With HSE06+D3, we obtain for I3 Sc1 (R-3, #148) (+3% biaxial strain in the (0001) plane) a theoretical smallest direct gap of 3.466 eV, an energy relative to the unstrained cell of 7.566 meV/atom and a mean in-plane stress, positive in tension of 0.994 GPa. As measured, Cu2GeS3 (Cc) has a band gap of 1.59 eV (exciton photoluminescence). With M06-SX, we obtain for monoclinic Cu₂GeS₃ a theoretical smallest direct gap of 1.550 eV. With DD-r²SCANH, we obtain for Cd3 Mg2 S5 (R3m, #160) (at 1 GPa) a theoretical smallest direct gap of 3.466 eV. Calculations on Au2 Br1 Cs3 (Immm, #71) (at 1 GPa) with r²SCANh yield a theoretical smallest direct gap of 3.372 eV. With DD-r²SCANH, we obtain for GaAlB2N4 (R3m) a theoretical smallest direct gap of 5.646 eV. Calculations on O12 W1 Y6 (R-3, #148) (-2.4% uniaxial strain along [0001]) with DD-RSH-CAM yield a theoretical smallest direct gap of 6.038 eV. Calculations on As1 O4 Sc1 (I4₁/a, #88) with DFT-PBEsol yield a theoretical smallest direct gap of 3.575 eV. With r²SCAN+D3(BJ), we obtain for Cd3 S4 Sr1 (P4/mmm, #123) a theoretical smallest direct gap of 1.316 eV. Calculations on Ca1 K4 Se2 Sn1 Te2 (Pm, #6) with DFT-HSE06 yield a theoretical smallest direct gap of 1.870 eV. Experimentally, unstrained Ag0.5Ga0.5Ge0.5Se2 (alloy, I-42d) has a band gap of 1.85 eV (optical absorption). With DFT-HSE06, we obtain for Ag1 Ga1 Ge1 Se4 (I-4, #82) (+1.2% uniaxial strain along [100]) a theoretical smallest direct gap of 2.238 eV, an energy relative to the unstrained cell of 0.377 meV/atom and a uniaxial stress, positive in tension of 0.390 GPa. Calculations on MgCdZn3S5 (R3m) with DSH yield a theoretical smallest direct gap of 3.442 eV. With DFT (LDA), we obtain for Br4 K2 Te1 (I4/mmm, #139) a theoretical smallest direct gap of 1.598 eV.